Calculated properties

Calculations on Bi incorporated on the Te sublattice (next to 1 Ag and 2 In) in tetragonal AlIn₄AgTe₈ (space group P-42m) (substitution level 1/16) with DFT-PBEsol (remark: doubtful) yield a total magnetization of the cell of 0.329 μ_B and a maximum site-projected spin moment of 0.073 μ_B.
In the lab, ZnSe (F-43m) shows a refractive index of 2.4 (at 2500 nm). With EV93, we obtain for ZnSe (space group Fm-3m) a R(589 nm) of 34.02 %, a 589 nm refractive index of 3.789, an extinction coefficient κ (λ = 589 nm) of 0.195, a 193 nm refractive index of 1.179 and an extinction coefficient κ (λ = 193 nm) of 2.252.
Measurements on HfGeO4 (I41/a) find a bulk modulus of 242 GPa (high-pressure angle-dispersive powder X-ray diffraction). Calculations on tetragonal hafnium germanate (space group P-42₁m) with DFT-PBEsol yield a compression modulus of 219 GPa.
With DFT (r2SCAN), we obtain for hexagonal NiRhP (space group P-62m) a density of states N(E) averaged over approximately EF ± 0.2 eV of 0.431 states/eV per atom.
With PET-OMAD-S (machine-learned potential), we obtain for triclinic Ga₃In₃N₃PAs₂ (space group P1) a Voigt–Reuss–Hill shear modulus of 28.80 GPa, an E_VRH of 77.80 GPa, a highest Gamma-point phonon wavenumber of the calculated cell of 547.5 1/cm, a ΔH_mix relative to In₆N₃PAs₂ (P31m) and Ga₆N₃PAs₂ (P31m) of 50.86 meV atom⁻¹, a Hill-averaged Poisson ratio of 0.351 and a Vickers hardness HV from an empirical formula of 4.349 GPa.
With hybrid DFT (HSE06), we obtain for orthorhombic Cu₅Ni₃ (space group Cmmm) a computed Eg of 0.00 eV.
With hybrid DFT (HSE06), we obtain for Cs4SnPb3Br12 (space group I4/m) an atomic volume of 40.9 A^3/atom.
Calculations on Sn2PtSe6 (space group P-31m) with r2SCAN+rVV10+SOC yield an effective mass of electrons of 0.51 m₀.
Calculations on trigonal Ga₃Se₂S (space group P3m1) with HSE06+D3(BJ) yield a computed max. energy gap near EF of 1.938 eV and a computed occupied-unoccupied gap of 1.938 eV.
With DFT (r2SCAN), we obtain for Sb incorporated on the Si sublattice in orthorhombic TiSrSi₂O₇ (space group Cmcm) (substitution level 1/8) a total magnetization of the cell of 1 μ_B and a maximum site-projected spin moment of 0.184 μ_B.
With DFT (r2SCAN), we obtain for cubic V₄PS₈ (space group F-43m) a density of states N(E) averaged over approximately EF ± 0.4 eV of 0.401 states/eV per atom, a spin polarization ratio near the Fermi energy of -54.57 % and a maximum site-projected spin moment of 0.955 μ_B.
Calculations on the (100) surface of HfTi3P2 (space group I4mm) (7.2 Å film) with hybrid DFT (HSE06) yield a work function φ of 3.75 eV.
Calculations on neutral Ni on the Mo site in orthorhombic NiMoB₂ (space group Pnma) (32-atom cell, chemical potentials of the pure elements) with DFT (r2SCAN) yield a defect formation enthalpy ΔHf of 2.08 eV.
With DFT (LDA), we obtain for the (100) facet of monoclinic ZnTi₈Sb₂ (space group C2/m) (13.5 Å thick layer) a work function φ of 4.30 eV.
With DFT-PBEsol, we obtain for the (110) facet of monoclinic AuRuLa₄ (space group C2/c) (13.9 Å thick layer) a surface energy of 0.73 J/m^2.
With PET-OMat-S (machine-learned potential), we obtain for the (110) facet of orthorhombic Y₂SrTe₄ (space group Cmcm) (8.3 Å thick layer) a surface energy of 0.36 J/m^2.